First-principles data

DFT (PBEsol) run on M'-yttrium orthotantalate (space group P2/c, monoclinic), Mn atom occupying a Ta lattice site (Mn_Ta), 1 in 4 (remark: doubtful) finished: calculated widest gap near the Fermi level = 0.795 eV [experimental value: undoped YTaO4 (P2/c): band gap = 5.1 eV (powder, absorption edge and luminescence excitation)]
r2SCAN meta-GGA run on LaCeCuO4 (space group Cmcm, orthorhombic) (remark: doubtful: it includes the strain energy of another functional's geometry) finished: energy of formation = -3.00 eV per atom
DFT (PBEsol) run on CsHgFCl2(010) slab (space group P21/m, monoclinic), 6.7 Å film (remark: doubtful: the cells may differ in a second way, such as a distortion that only some of them made, so their differences needn't come from the stated change) finished: electron affinity = 3.26 eV
MACE-MPA-0 (machine-learned potential) run on MnFe2PtNi2 (space group P4mm), neutral Fe vacancy (next to 4 Fe, 4 Ni and 4 Pt), 54-atom cell, from the pure elements (remark: not the ground state) finished: defect formation energy = 1.38 eV
r²SCAN+rVV10 run on GeSb4Se4 (space group P-3m1, trigonal), Si atom occupying a Ge lattice site (Si_Ge), 1 in 4 (remark: doubtful) finished: lattice constant c = 16.97 Å
HSE06 hybrid DFT run on Ta6W5Al(001) slab (space group Immm, orthorhombic), 20.5 Å film finished: work function = 5.06 eV
HSE06 hybrid DFT run on LaZnSbS (space group R-3m, rhombohedral) finished: calculated widest gap near the Fermi level = 0.351 eV, calculated gap between filled and empty levels = 0.351 eV
r2SCAN meta-GGA run on ScSbSe2Te, neutral Se vacancy (V_Se) (next to 2 Sb and 1 Sc) in a sheet, 30-atom cell (remark: doubtful) finished: ionization potential = 4.46 eV
r2SCAN meta-GGA run on Ta2Mo9 (space group P-1) finished: energy of formation = -0.10 eV per atom
HSE06 hybrid DFT run on CaPd4Al6 (space group P-6m2, hexagonal), neutral Pd on the Al site (Pd_Al) (12-fold site), 33-atom cell finished: density of states within about 0.4 eV of the Fermi level = 0.317 states/eV per atom
DFT-LDA run on In6P2As3Sb (space group P3m1, trigonal), Sn atom occupying a P lattice site (Sn_P) (site 1 of 2), 1 in 6 finished: density of states within about 0.4 eV of the Fermi level = 0.485 states/eV per atom
r2SCAN meta-GGA run on ordered GaP0.8Sb0.2(010) slab (space group Cm, monoclinic), 3.9 Å film finished: surface energy = 0.60 J/m²
r2SCAN meta-GGA run on Zr4AlC2Sb (space group P-6m2), neutral Zr-on-Sb antisite, 32-atom cell finished: density of states within about 0.4 eV of the Fermi level = 0.474 states/eV per atom
DFT-LDA run on In3Se4, isolated sheet (remark: doubtful) finished: work function = 5.23 eV
HSE06 hybrid DFT run on In12C2PN3 (space group P1, triclinic) finished: density of states within about 0.4 eV of the Fermi level = 0.203 states/eV per atom
DFT (PBEsol) run on Mn2FeNi (space group I-4m2, tetragonal) (remark: doubtful) finished: energy of formation = -0.04 eV per atom
r2SCAN meta-GGA run on VPtSe4, P atom occupying a Se lattice site (P_Se) (site 3 of 4) in a sheet, 3.12% P (remark: doubtful) finished: ionization potential = 5.42 eV
HSE06 hybrid DFT run on BaLaNO (space group R3m), (11-20) surface, 11.3 Å film finished: surface energy = 0.79 J/m²
r2SCAN meta-GGA run on NaIn2GaF6 (space group Fm-3m, cubic), neutral interstitial Li atom (Li_i), 40-atom cell, from the pure elements finished: defect formation energy = 0.43 eV
r²SCAN+D3(BJ) run on NaTaBr6 (space group C2/m, monoclinic), isolated sheet, 2 layers (remark: doubtful) finished: hole mass (harmonic mean over directions) = 2.249 m_e
DFT (PBEsol) run on UMn4P2 (space group P42/mnm), (100) surface, 3.5 Å film (remark: doubtful) finished: net moment = 0.72 μB per atom
MACE-MPA-0 (machine-learned potential) run on MgYPt2Si2(11-20) slab (space group P-3m1, trigonal), 10.5 Å film finished: surface energy = 1.24 J/m²
r2SCAN meta-GGA run on TiSi4TaC6 (space group P3m1), neutral C vacancy (site 4 of 6), 48-atom cell finished: density of states within about 0.4 eV of the Fermi level = 0.205 states/eV per atom
PET-OMat-S+D3(BJ) (machine-learned potential) run on Y3Sc4N7 (space group R-3m, rhombohedral), neutral Sc vacancy (V_Sc) (site 2 of 2), 42-atom cell, from the pure elements finished: defect formation energy = 9.55 eV